Computed values

Formula & Symmetry & System & measured & Method & Remark & Result \\
\hline
monoclinic GaIn$_{6}$B$_{3}$P$_{4}$As$_{6}$ & #5 & - & - & r²SCAN & - & Ga–neighbour distance averaged over the 4 closest atoms 2.465 Å; B–neighbour distance averaged over the 4 closest atoms 2.198 Å \\
orthorhombic AlIn$_{2}$N$_{2}$As & #44 & neutral V$_\text{Al}$, 30-atom supercell, referenced to the pure elements & - & r²SCAN & - & formation enthalpy 4.62 eV \\
Y2Pt4InAl & P-3m1 & - & - & PET-MAD-S 1.6 (machine-learned potential) & - & frequency of the lowest Γ-point optical mode (negative values denote imaginary frequencies) 61.68 cm⁻¹ \\
trigonal Sr$_{2}$NiCu$_{3}$Si$_{2}$ (strontium nickel copper silicide) & #156 & - & - & r2SCAN+rVV10 & - & electronic DOS in a window of about ±0.4 eV centered on the Fermi energy 0.388 states/eV per atom \\
Co8Ga & I4/mmm & (001) surface, 3.5 Å film & - & HSE06 & doubtful: the cells may be in different spin or electronic states, so their differences needn't come from the stated change & work function φ 4.13 eV \\
tetragonal Ti-Co compound Ti$_{3}$Co$_{2}$ & #123 & - & - & r²SCAN & - & cell parameter a 2.981 Å; c-axis length 15.82 Å; density 6.175 g/cm^3; mean distance to the closest neighbouring atom 2.609 Å; minimum nearest-neighbour distance 2.570 Å \\
Cu6InGa & P-6m2 & neutral Cu vacancy (site 1 of 2), 24-atom cell & - & r2SCAN+D4 & - & electronic DOS in a window of about ±0.4 eV centered on the Fermi energy 0.308 states/eV per atom \\
rhombohedral Sn$_{2}$Te$_{3}$ (tin telluride) & #166 & free-standing 2D crystal, 3-layer stack & - & LDA & - & work function φ 5.01 eV \\
monoclinic GaSi$_{2}$GeC$_{3}$N & #6 & - & - & PBEsol & - & harmonic average of the effective mass of holes over crystal directions 0.573 m₀; VRH shear modulus G 154.6 GPa; Hill Young's modulus E$_{H}$ 370.7 GPa; frequency of the highest optical mode at Γ in the computed cell 829.5 cm⁻¹; mixing energy relative to GaSi$_{3}$C$_{3}$N and GaGe$_{3}$C$_{3}$N in the Pm structure -12.77 meV/atom; ν$_{VRH}$ 0.199 \\
Co8Ni & I4/mmm & neutral H interstitial, 27-atom cell & - & PBEsol+DMFT & - & maximum long-time d-shell magnetic moment in the paramagnetic phase 0.718 Bohr magnetons; instantaneous d-shell moment (maximum over sites) 1.604 Bohr magnetons \\
tetragonal In$_{3}$BiTe$_{2}$ (indium bismuth telluride) & #139 & Fe$_\text{In}$ (next to 4 Bi and 2 Te), 1 out of 15 & - & HSE06 & - & total spin moment per cell 3.519 Bohr magnetons; maximum atom-resolved spin moment 3.453 Bohr magnetons \\
monoclinic Hg$_{2}$V$_{2}$O$_{7}$ (mercury vanadium oxide) & #12 & - & - & r²SCAN & - & threshold energy for strong absorption (10 per micrometer) 2.529 eV; R(589 nm) 20.04 %; index of refraction at 589 nm 2.621; k at 589 nm 0.001; index of refraction at 193 nm 1.745; k at 193 nm 1.408 \\
tetragonal ordered Sr$_{0.75}$Ca$_{0.25}$S & #123 & - & - & PBEsol & - & θ$_{D}$ from elastic constants 358.5 K \\
tetragonal KCaAs (potassium calcium arsenide) & #129 & (100) surface, film thickness 12.7 Å & - & PBEsol & - & ionization energy 3.49 eV \\
Pb2HfTiO6 & Cm & - & - & HISS & - & calculated max. energy gap near E$_{F}$ 4.370 eV; calculated gap between the highest occupied and lowest unoccupied levels 4.370 eV \\
triclinic YBi$_{5}$Sc$_{2}$O$_{12}$ (yttrium bismuth scandium oxide) & #1 & - & - & r²SCAN & - & cell volume per atom 15.6 Å³ per atom \\
monoclinic FrAsSe$_{3}$ & #4 & - & - & PBEsol & - & harmonic average of the effective mass of holes over crystal directions 1.715 m₀; VRH shear modulus G 6.39 GPa; Hill Young's modulus E$_{H}$ 16.64 GPa; ν$_{VRH}$ 0.302; polycrystalline P-wave velocity 2.064 km/s \\
rhombohedral GaInSTe & #160 & free-standing 2D crystal, 3-layer stack & - & rVV10 & doubtful: the gap is so narrow that the bands may be inverted & CBM effective mass 0.15 m₀ \\
orthorhombic ordered Sn$_{0.75}$Si$_{0.25}$O$_{2}$ & #71 & - & - & r²SCAN & - & calculated max. energy gap near E$_{F}$ 2.292 eV; calculated gap between the highest occupied and lowest unoccupied levels 2.292 eV \\
Pt2AgIrCu4Al12 & Cm & - & - & rev-vdW-DF2 & - & electronic DOS in a window of about ±0.4 eV centered on the Fermi energy 0.196 states/eV per atom \\
tetragonal aluminum antimonide (001) surface & #136 & film thickness 10.9 Å & bulk AlSb (F-43m): band gap = 1.6 eV & r²SCAN & - & calculated bandgap energy 0.99 eV \\
Mo2Se3Te & C2/m & sheet, 2 layers & Mo2Se3Te (alloy, P63/mmc): optical gap = 1.42 eV (1 layer, photoluminescence peak) & HISS+SOC & - & calculated smallest direct gap 1.708 eV; harmonic average of the effective mass of holes over crystal directions 1.227 m₀ \\
monoclinic PdPtTe$_{2}$Se$_{2}$ (010) surface & #7 & film thickness 19.6 Å & - & PBEsol & - & work function φ 4.60 eV \\
trigonal Pd-Au compound Pd$_{2}$Au$_{7}$ & #162 & - & - & EAM (force field) & - & cell volume per atom 16.5 Å³ per atom \\
cubic hafnium(IV) nitride & - & Bi$_\text{Hf}$, 1 out of 12 & - & r²SCAN & doubtful & substitution energy E$_{sub}$ 8.35 eV \\
ω-titanium & - & Sn$_\text{Ti}$ (14-fold site), 1 out of 36 & - & HSE06 & doubtful: it includes the strain energy of another functional's geometry & substitution energy E$_{sub}$ -0.85 eV \\
monoclinic Sr-Au-Al compound Sr$_{3}$Au$_{3}$Al$_{2}$ & #11 & Cu$_\text{Au}$ (8-fold site), 1 out of 12 & - & r²SCAN & - & cell parameter a 4.595 Å; unit cell dimension b 15.19 Å; c-axis length 6.326 Å; mean distance between the dopant and its 2 nearest neighbours 2.653 Å; volume change per atom -0.165 % \\
monoclinic BaAu$_{3}$Si (barium gold silicide) & #12 & - & - & PBEsol & - & cell parameter a 9.092 Å; unit cell dimension b 9.105 Å; c-axis length 5.303 Å \\
monoclinic Mo$_{2}$WGe$_{3}$Si$_{3}$ & #8 & neutral V$_\text{Mo}$ (next to 6 Ge and 4 Si), 27 atoms per supercell & - & PBEsol & - & electronic DOS in a window of about ±0.4 eV centered on the Fermi energy 0.187 states/eV per atom \\
CoNi2 & - & (0001) film, about 12 Å thick ({111} on the underlying cubic axes) & - & MVS & - & work function φ 4.88 eV \\
monoclinic Ti$_{2}$SiWC$_{4}$ & #8 & - & - & HSE06 & - & electronic DOS in a window of about ±0.4 eV centered on the Fermi energy 0.232 states/eV per atom \\
alpha-arsenic telluride & #12 & Sc$_\text{Te}$ (site 1 of 3), 1 out of 18 & - & SCAN & - & calculated gap between the highest occupied and lowest unoccupied levels 0.000 eV \\